Simulation summary

crystal; space group; system; method; theoretical band gap [eV]; expt.
trigonal Rb2SnF6 (rubidium hexafluorostannate(IV)); P-3; [0001], [1-100] shear strain component = +5.4%; LDA; 4.95; -
monoclinic ordered Mg0.5Zn0.5O; Cm; -; PBE0; 4.34; Mg0.5Zn0.5O (alloy, P63mc): band gap = 4.5 eV (film)
TiCo2NiSi2; Pmc21; -; PBEsol; 0.00; -
half-Heusler yttrium platinum antimonide; -; -1% (001) biaxial strain; LDA; 0.29; unstrained YPtSb (F-43m): band gap = 0.16 eV (high-temperature resistivity)